At the GFN1-xTB (tight binding) level, In3AlNP3 in Cm shows a volume of 22.4 Å³ per atom. According to SOGGA11, Mg2Sc2Ni in Fmmm has a volume of 21.8 Å³ per atom. At the DFT (PBEsol) level, orthorhombic CuBiO₄ in Cmmm (+0.5% biaxial strain parallel to (001)) shows a volume of 11.8 Å³ per atom. According to PET-OMat-S (machine-learned potential), rhombohedral SnCdPb₃S₅ in R3m has a volume of 25.3 Å³ per atom. At the PET-OMat-S (machine-learned potential) level, rhombohedral TiZrBSe in R3m shows a volume of 16.0 Å³ per atom. According to WC, trigonal Zn₂Co₂Si in P-3m1 has a volume of 12.7 Å³ per atom. According to MACE-MPA-0 (machine-learned potential), rhombohedral Mg₂SSe in R-3m has a volume of 19.2 Å³ per atom. At the HSE06+D3(BJ) level, trigonal Pt₂TiS₂Se₄ in P3m1 (external pressure of 2 GPa) shows a volume of 18.6 Å³ per atom. According to MACE-MPA-0+D3(BJ) (machine-learned potential), rhombohedral ZrAl₂CaO₆ in R3 has a volume of 10.2 Å³ per atom. According to MACE-MPA-0 (machine-learned potential), rhombohedral ZnCuSr₂ in R3m has a volume of 33.5 Å³ per atom. When Sc (P63/mmc) is measured, the volume is 24.81 Å³/atom (diffraction). At the SevenNet-l3i5 (machine-learned potential) level, hcp Sc shows a volume of 24.7 Å³ per atom. As measured, Ce2BiO2 (I4/mmm) has a volume of 22.35 Å³/atom (diffraction). At the WC level, Ce2BiO2 in I4/mmm shows a volume of 20.3 Å³ per atom.